Task: estimate the HSE06@PBE result for ordered Sn0.5Si0.5O2 (Cmmm, no. 65).
Answer: calculated bandgap energy 4.04 eV

Task: estimate the MS2 result for ordered PdSi0.75Ge0.25 (Pm, no. 6).
Answer: calculated bandgap energy 0.00 eV

Q: What does DFT-PBE give for the (010) surface plane of NiSi (Pmmn, no. 59) (4.9 Å thick film)?
A: The calculated bandgap energy is 0.00 eV.
As measured, bulk NiSi (Pnma) has a band gap of 0 eV (metallic, no gap).

Task: estimate the DFT-r2SCAN result for Sn2SiGeO8 (Immm, no. 71).
Answer: calculated bandgap energy 2.34 eV

Q: What does DFT-PBEsol give for Cd2PCl (R3m, no. 160)?
A: The calculated bandgap energy is 0.00 eV.

Task: estimate the PBE0 result for MgCd2Cl6 (P-31m, no. 162).
Answer: calculated bandgap energy 5.89 eV

Task: estimate the DFT-PBEsol result for Ca2AgGe (Amm2, no. 38).
Answer: calculated bandgap energy 0.00 eV

Q: What does HSEsol give for an isolated sheet of MoSeTe (P63mc, no. 186) (thickness 1 layer)?
A: The calculated bandgap energy is 1.86 eV.

Q: What does PBE0@PBE give for the (10-10) surface plane of layered hexagonal AlN (P63/mmc, no. 194) (17.2 Å thick film)?
A: The calculated bandgap energy is 3.74 eV.
Measurements on bulk AlN (hexagonal, P63mc) find a band gap of 6.0 eV.

Q: What does DFT-PBEsol give for SnSi3 (R3m) (remark: doubtful: the gap is so narrow that the bands may be crossed or inverted)?
A: The calculated bandgap energy is 0.07 eV.

Task: estimate the DFT-PBE result for the (11-20) surface plane of Sn2CGe (P3m1, no. 156) (5.9 Å thick film).
Answer: calculated bandgap energy 0.00 eV

Task: estimate the DFT-r2SCAN result for Li2TaNbO6 (R-3).
Answer: calculated bandgap energy 3.17 eV

Q: What does WC give for the (001) surface plane of rocksalt TiC (Fm-3m, no. 225) (6.4 Å thick film)?
A: The calculated bandgap energy is 0.00 eV.

Q: What does HSE06@PBE give for the (11-20) surface plane of w-BN (P63mc, no. 186) (5.1 Å thick film)?
A: The calculated bandgap energy is 5.43 eV.
In experiments on bulk BN (h-BN, P63/mmc), the band gap is 5.9 eV (approximate).

Task: estimate the PBE0@PBE result for the (001) surface of beta-TaNO (P21/c) (10.3 Å film).
Answer: calculated bandgap energy 3.80 eV
Measurements on bulk TaNO (P21/c) find a band gap of 2.4 eV (powder, metal-loaded photocatalyst).

Q: What does HSE06+D3(BJ) give for an isolated sheet of CdI2-type MgI2 (3 layers thick)?
A: The calculated bandgap energy is 4.54 eV.

Q: What does DFT (LDA) give for a sheet of orthorhombic GeS (Pnma) (2 layers)?
A: The calculated bandgap energy is 1.37 eV.
Experimentally, GeS (Pnma) has a band gap of 1.6 eV (nanostructure, 60 layers, absorption edge).

Q: What does DFT-HSE06 give for ZnGeTe3 (Pm, no. 6) (remark: doubtful: the step to a band edge, which was taken from another method's bands, may not hold here)?
A: The calculated bandgap energy is 0.32 eV.

Task: estimate the GLLB-SC result for the (001) surface of GeSi2 (C2/c) (16.2 Å film, hydrogen-capped).
Answer: calculated bandgap energy 1.05 eV

Q: What does DFT-HSE06 give for an isolated sheet of CdCl2-type CoCl2 (2 layers thick)?
A: The calculated bandgap energy is 4.19 eV.
When CoCl2 (R-3m) is measured, the band gap is 3.9 eV (film, 1 layer, scanning tunnelling spectroscopy at low temperature).

Q: What does HSE06@PBE give for the (010) surface plane of MgZn2S3 (Cm, no. 8) (11.5 Å thick film)?
A: The calculated bandgap energy is 3.90 eV.

Task: estimate the DFT-PBE result for the (110) surface plane of antifluorite Rb2Se (23.0 Å thick film).
Answer: calculated bandgap energy 1.53 eV

Task: estimate the DFT-PBE result for the (110) surface plane of ZrMoSi (Fmmm, no. 69) (4.4 Å thick film).
Answer: calculated bandgap energy 0.00 eV

Q: What does DFT-PBEsol give for BaSr3S6 (Imm2)?
A: The calculated bandgap energy is 1.15 eV.